Computed values

Ti2RhPtSi2 (P-6m2) / DFT-r2SCAN / bulk modulus K: 199 GPa
ScGaAl$_{2}$N$_{4}$ (Pm) / DFT-PBEsol / bulk modulus K: 178 GPa
Zr$_{2}$GaC (R$\bar{3}$m) / PET-MAD-S 1.6 (machine-learned potential) / bulk modulus K: 127 GPa
Gd$_{2}$La$_{2}$O$_{3}$N (Pm) / DFT-r2SCAN / bulk modulus K: 140 GPa
BeInAlTe$_{3}$Se (P1) / DFT-PBEsol / bulk modulus K: 37 GPa
Ti$_{4}$GeC$_{2}$Sb (P$\bar{6}$m2) / DFT-PBEsol / bulk modulus K: 158 GPa
molybdenum diphosphide (C2/m) / DFT-PBEsol / bulk modulus K: 196 GPa [experimental value: MoP2 (Cmc21): bulk modulus 238 GPa (equation-of-state fit to compression data)]
TaNbRu (I4mm) / DFT-HSE06 / bulk modulus K: 249 GPa
SrCdZn$_{2}$Si$_{2}$ (P$\bar{3}$m1) / DFT-PBEsol / bulk modulus K: 61 GPa
NbPdAl (I4mm) / SevenNet-l3i5 (machine-learned potential) / bulk modulus K: 169 GPa
SrLaAu$_{2}$Sb$_{2}$ (P$\bar{3}$m1) / DFT-PBEsol / bulk modulus K: 63 GPa
Y$_{2}$MnV$_{3}$Al$_{4}$C$_{2}$ (Fmmm) / MACE-MPA-0 (machine-learned potential) (remark: not the ground state) / bulk modulus K: 133 GPa